First-principles data

RS-DDH predicts that orthorhombic SnSiO₄ [No. 65] (-1% axial strain in the [001] direction) has a calculated Eg^dir of 4.870 eV.

HSE06 gives monoclinic Sc₃BiSeTe₅ [No. 8] ((100) in-plane biaxial strain of -2%) a calculated Eg^dir of 1.254 eV.

r2SCAN predicts that chalcopyrite silver aluminum disulfide (at p = 0.5 GPa) has a calculated Eg^dir of 2.544 eV. In the lab, AgAlS2 (I-42d) at ambient pressure shows a band gap of 3.13 eV (single crystal, room-temperature gap).

LDA gives monoclinic HfSn₂PtS₈ [No. 12] (+3% biaxial strain parallel to (100), zero out-of-plane strain) a calculated Eg^dir of 0.739 eV.

HSE06 predicts that rock-salt calcia ((110) in-plane biaxial strain of -1%) has a calculated Eg^dir of 5.628 eV. When unstrained CaO (Fm-3m) is measured, the smallest direct gap is 7.08 eV (assigned to Γ though others put the least direct gap at X, at an unstated temperature).

GW (G₀W₀@r²SCAN) predicts that cubic Ba₂YSbO₆ [No. 225] (in the unit cell of Ba₂ScSbO₆) has a calculated Eg^dir of 6.535 eV.

HSE06 predicts that orthorhombic KAg₂Cl₃ [No. 71] has a calculated Eg^dir of 3.745 eV.

LDA predicts that MgCdTe2 [I-42d] has a calculated Eg^dir of 1.506 eV.

r²SCAN0 gives CuAu-ordered copper indium disulfide a calculated Eg^dir of 2.015 eV. Experiment gives CuInS2 (I-42d) a band gap of 1.57 eV.

PBEsol predicts that hexagonal CsY₂TlSe₄ [No. 187] has a calculated Eg^dir of 2.183 eV.

HSE06 predicts that trigonal InAlN₂ [No. 156] (at p = 7.5 GPa) has a calculated Eg^dir of 2.309 eV. As measured, Al0.5In0.5N (alloy, wurtzite, P63mc) has an optical gap of 2.56 eV (film, sputtered on sapphire, degenerate n-type 10^20-10^21 cm-3, Burstein-Moss shifted).

HSE06 predicts that RbO3Cl [R3m] (remark: doubtful: it relaxed to a cell whose proportions differ from the given one's by over 8%) has a calculated Eg^dir of 7.286 eV.

PBEsol0 predicts that monoclinic PbHg₃Se₂Te₂ [No. 8] has a calculated Eg^dir of 1.392 eV.

evGW0@PBEsol gives tetragonal potassium hexafluorotantalate(V) (KTaF₆) [No. 132] a calculated Eg^dir of 11.86 eV.

HSE06 predicts that rhombohedral SrZrN₂ [No. 166] has a calculated Eg^dir of 1.686 eV.

HISS predicts that CsClF6 [R-3m] (-1% uniaxial strain along [11-20]) has a calculated Eg^dir of 5.274 eV, a strain energy Es of 0.099 meV/atom and a uniaxial tensile stress (negative in compression) of -0.084 GPa.

TPSS predicts that monoclinic indium orthoniobate has a calculated Eg^dir of 3.526 eV.

evGW0@r²SCAN predicts that rhombohedral TeSeO₆ [No. 148] ([0001] axis strained by +2.4%, remaining dimensions unchanged) has a calculated Eg^dir of 2.683 eV.

evGW0@PBEsol gives tetragonal TlInSeBr₆ [No. 82] a calculated Eg^dir of 3.143 eV.

r2SCAN gives Sr2MgN6C6O6 [R-3] a calculated Eg^dir of 4.798 eV.

HSE06 gives rhombohedral Sn₂STe [No. 166] (in the unit cell of Pb₂STe) a calculated Eg^dir of 0.295 eV.

DD-PBE0 predicts that Li2HfF6 [P-31m] has a calculated Eg^dir of 13.01 eV.

r2SCAN predicts that MgCu2In2S5 [Cm] (+3% biaxial strain in the (010) plane) has a calculated Eg^dir of 0.198 eV.

HSE12 predicts that cubic Ba₃GeO₅ [No. 215] has a calculated Eg^dir of 4.300 eV, an arithmetic mean of the Voigt and Reuss shear moduli of 26.29 GPa, a Young's modulus (Voigt–Reuss–Hill average) of 70.90 GPa, an elastic constant C11 of 102.5 GPa, an elastic constant C12 of 65.66 GPa and an elastic constant C44 of 33.36 GPa.